Simulation summary

Ga7P3As4 in Imm2, Be substituting for Ga (site 4 of 7), 1 in 14 by DFT-HSE06 => calculated max. energy gap near EF 1.836 eV, calculated gap between the highest occupied and lowest unoccupied levels 0.000 eV
KCr3O8 in P-1, neutral O vacancy (site 1 of 3), 36-atom cell by HISS => calculated max. energy gap near EF 2.905 eV, calculated gap between the highest occupied and lowest unoccupied levels 2.905 eV, total magnetic moment per cell 11 μ_B, largest on-site spin moment 2.518 μ_B
CuFSrTe in P4/nmm, No. 129, point defect Cl_Te, 1 in 8 by TM => calculated max. energy gap near EF 0.640 eV, calculated gap between the highest occupied and lowest unoccupied levels 0.000 eV
cubic AsB, point defect Ni_B, 1 in 27 by DFT-HSE06 (remark: doubtful: the moment doesn't fit the electron count, so bands are partly filled on this k-mesh) => calculated max. energy gap near EF 0.282 eV, calculated gap between the highest occupied and lowest unoccupied levels 0.000 eV, total magnetic moment per cell 1.25 μ_B, largest on-site spin moment 0.590 μ_B; vs experiment: undoped AsB (cubic (zinc blende), F-43m): band gap = 1.82 eV (single crystal, 300 K, UV-visible absorption)
AsIn4P2Sb in Amm2, No. 38, point defect Si_As (site 2 of 2), 1 in 4 by DFT-HSE06 => calculated max. energy gap near EF 0.375 eV, calculated gap between the highest occupied and lowest unoccupied levels 0.000 eV
scheelite-type O4VY in I41/a, No. 88 by evGW0@r2SCAN => calculated max. energy gap near EF 5.459 eV, calculated gap between the highest occupied and lowest unoccupied levels 5.459 eV; vs experiment: O4VY (I41/amd): band gap = 3.5 eV (host of activated phosphor)
CuAu-ordered CuInS2 in P-4m2, No. 115 by DFT-HSE06 => calculated max. energy gap near EF 1.130 eV, calculated gap between the highest occupied and lowest unoccupied levels 1.130 eV; vs experiment: CuInS2 (chalcopyrite): band gap = 1.5 eV (direct, rounded value)
CsGaS3 in P21/c, No. 14, neutral point defect V_Ga, 40-atom cell by DFT-PBEsol => calculated max. energy gap near EF 1.770 eV, calculated gap between the highest occupied and lowest unoccupied levels 0.088 eV; vs experiment: undoped CsGaS3 (P21/c): band gap = 2.78 eV (powder, optical absorption edge)